First-principles data

## BeO [Pm-3n]
HSE12 results
theoretical largest gap near E_F: 7.605 eV
theoretical energy separation between the highest filled and lowest empty states: 7.605 eV
experimental value: BeO (wurtzite, P63mc): band gap 10.6 eV

## In7P6As [P1, #1]
DFT-HSE06 results
theoretical largest gap near E_F: 1.333 eV
theoretical energy separation between the highest filled and lowest empty states: 1.333 eV

## Ga6PAs5 [P31m, #157]
DFT-HSE06 results
theoretical largest gap near E_F: 1.539 eV
theoretical energy separation between the highest filled and lowest empty states: 1.539 eV

## silver aluminium telluride [I-42d, #122]
HSEsol results
theoretical largest gap near E_F: 2.092 eV
theoretical energy separation between the highest filled and lowest empty states: 2.092 eV
experimental value: band gap 2.35 eV (chalcopyrite)

## hexagonal cadmium(II) telluride, substitutional sulfur impurity at the tellurium site (STe), 1 out of 18
DFT-PBEsol results
theoretical largest gap near E_F: 0.636 eV
theoretical energy separation between the highest filled and lowest empty states: 0.636 eV
experimental value: CdTe (P63mc): band gap 1.47 eV (film, UV-Vis absorption)

## Be2CdSe3 [Fdd2, #43]
DFT (LDA) results
theoretical largest gap near E_F: 2.137 eV
theoretical energy separation between the highest filled and lowest empty states: 2.137 eV

## Mg2HgSe3 [Cc, #9]
DFT-HSE06 results
theoretical largest gap near E_F: 2.151 eV
theoretical energy separation between the highest filled and lowest empty states: 2.151 eV

## Sc3CrS6 [R-3], Br substituting for S, 16.7% Br
DFT-HSE06 results
remark: doubtful
theoretical largest gap near E_F: 2.002 eV